Compound; Symmetry; Method; Remark; Result; experimental value
Fe4Pd5; I4/mmm, No. 139; r²SCAN; -; "site magnetic moment (max.) 3.30 μB; magnetization 1.34 T; abs((N_↑ − N_↓)/(N_↑ + N_↓)) at EF 71 %; magnetic energy difference ΔE = E_other − EFM (lowest-energy other order) 32 meV per magnetic atom"; -
Mn3Co4Ge; I4/mmm, No. 139; r²SCAN; -; "site magnetic moment (max.) 3.09 μB; magnetization 1.65 T; abs((N_↑ − N_↓)/(N_↑ + N_↓)) at EF 91 %; magnetic energy difference ΔE = E_other − EFM (lowest-energy other order) 105 meV per magnetic atom"; -
Na2MnO3; C2/m, No. 12; r2SCAN+U; -; "site magnetic moment (max.) 2.68 μB; magnetization 0.00 T; magnetic energy difference ΔE = E_other − EFM (lowest-energy other order) -10 meV per magnetic atom"; -
ThMnAl; Imma; r2SCAN+rVV10; -; "site magnetic moment (max.) 3.73 μB; magnetization 0.00 T; abs((N_↑ − N_↓)/(N_↑ + N_↓)) at EF 0.00 %; magnetic energy difference ΔE = E_other − EFM (lowest-energy other order) -73 meV per magnetic atom"; -
Fe14CoGe; Cmmm, No. 65; r²SCAN; -; "site magnetic moment (max.) 2.82 μB; magnetization 2.39 T; abs((N_↑ − N_↓)/(N_↑ + N_↓)) at EF 39 %; magnetic energy difference ΔE = E_other − EFM (lowest-energy other order) 98 meV per magnetic atom"; -
Li3V(PO4)2; C2/m, No. 12; r2SCAN+U; -; "site magnetic moment (max.) 1.55 μB; magnetization 0.00 T; magnetic energy difference ΔE = E_other − EFM (lowest-energy other order) -2 meV per magnetic atom"; -
TlMnCl3; Pnma, No. 62; r²SCAN; -; "site magnetic moment (max.) 4.39 μB; magnetization 0.00 T; magnetic energy difference ΔE = E_other − EFM (lowest-energy other order) -64 meV per magnetic atom"; TlMnCl3 (phase not stated): ordered moment 4.7 μB (for Mn, 4.2 K, neutron diffraction)
CaV2(AsO4)2F2; C2, No. 5; r2SCAN+U; -; "site magnetic moment (max.) 1.52 μB; magnetization 0.00 T; magnetic energy difference ΔE = E_other − EFM (lowest-energy other order) -4 meV per magnetic atom"; -
YIn; Cmcm, No. 63; r²SCAN; the magnetic order is undecided; "site magnetic moment (max.) 0.08 μB; magnetization 0.04 T; abs((N_↑ − N_↓)/(N_↑ + N_↓)) at EF 34 %; magnetic energy difference ΔE = E_other − EFM (lowest-energy other order) 4 meV per magnetic atom"; -
ThMnCo4; P-6m2, No. 187; r²SCAN; -; "site magnetic moment (max.) 3.22 μB; magnetization 1.19 T; magnetic energy difference ΔE = E_other − EFM (lowest-energy other order) 61 meV per magnetic atom"; -
K7P; C2/c, No. 15; r²SCAN; the magnetic order is undecided; "site magnetic moment (max.) 0.14 μB; magnetization 0.02 T; abs((N_↑ − N_↓)/(N_↑ + N_↓)) at EF 7 %"; -
perovskite SrIrO3; -; r²SCAN; -; "site magnetic moment (max.) 0.46 μB; magnetization 0.19 T; abs((N_↑ − N_↓)/(N_↑ + N_↓)) at EF 87 %; magnetic energy difference ΔE = E_other − EFM (lowest-energy other order) 18 meV per magnetic atom"; -
melilite-type Ba2MnSi2O7; -; r2SCAN+U; -; "site magnetic moment (max.) 4.08 μB; magnetization 0.00 T; magnetic energy difference ΔE = E_other − EFM (lowest-energy other order) -1 meV per magnetic atom"; ordered moment 4.1 μB (powder, for Mn, neutron diffraction at 0.53 TN)
BiCu3Ni4O12; Im-3, No. 204; r²SCAN; -; "site magnetic moment (max.) 0.92 μB; magnetization 0.25 T; abs((N_↑ − N_↓)/(N_↑ + N_↓)) at EF 100 %; magnetic energy difference ΔE = E_other − EFM (lowest-energy other order) 19 meV per magnetic atom"; -
LiLa2IrO6; P21/c; r²SCAN; -; "site magnetic moment (max.) 0.80 μB; magnetization 0.00 T; magnetic energy difference ΔE = E_other − EFM (lowest-energy other order) -2 meV per magnetic atom"; -
Cu5Cr2O10; P-1, No. 2; r2SCAN+U; -; "site magnetic moment (max.) 0.67 μB; magnetization 0.00 T; magnetic energy difference ΔE = E_other − EFM (lowest-energy other order) -74 meV per magnetic atom"; -
NiTaO4; I41md, No. 109; r²SCAN; -; "site magnetic moment (max.) 0.98 μB; magnetization 0.18 T; magnetic energy difference ΔE = E_other − EFM (lowest-energy other order) 29 meV per magnetic atom"; -
pyroxene-type FeGeO3; -; r2SCAN+U; -; "site magnetic moment (max.) 3.49 μB; magnetization 0.00 T; magnetic energy difference ΔE = E_other − EFM (lowest-energy other order) -3 meV per magnetic atom"; -
fresnoite-type K2V3O8; -; r2SCAN+U; the magnetic order is undecided; "site magnetic moment (max.) 0.66 μB; magnetization 0.06 T; magnetic energy difference ΔE = E_other − EFM (lowest-energy other order) 0.0 meV per magnetic atom"; ordered moment 0.72 μB (single crystal, for V, 1.6 K, single-crystal neutron diffraction)
ZrVW; Imma, No. 74; r²SCAN; the magnetic order is undecided; "site magnetic moment (max.) 0.39 μB; magnetization 0.00 T; abs((N_↑ − N_↓)/(N_↑ + N_↓)) at EF 0.00 %; magnetic energy difference ΔE = E_other − EFM (lowest-energy other order) -2 meV per magnetic atom"; -
KNi3(PO4)(P2O7); P21/c, No. 14; r2SCAN+U; the magnetic order is undecided; "site magnetic moment (max.) 1.75 μB; magnetization 0.00 T; magnetic energy difference ΔE = E_other − EFM (lowest-energy other order) -1 meV per magnetic atom"; -
Mn2AgZn9; P4/mmm, No. 123; r²SCAN; -; "site magnetic moment (max.) 3.58 μB; magnetization 0.00 T; abs((N_↑ − N_↓)/(N_↑ + N_↓)) at EF 0.00 %"; -
VMo2O6; Pmn21; r2SCAN+U; -; "site magnetic moment (max.) 1.10 μB; magnetization 0.59 T; abs((N_↑ − N_↓)/(N_↑ + N_↓)) at EF 100 %; magnetic energy difference ΔE = E_other − EFM (lowest-energy other order) 14 meV per magnetic atom"; -
AgGaCr4S8; F-43m; r²SCAN; -; "site magnetic moment (max.) 2.74 μB; magnetization 0.00 T; magnetic energy difference ΔE = E_other − EFM (lowest-energy other order) -4 meV per magnetic atom"; -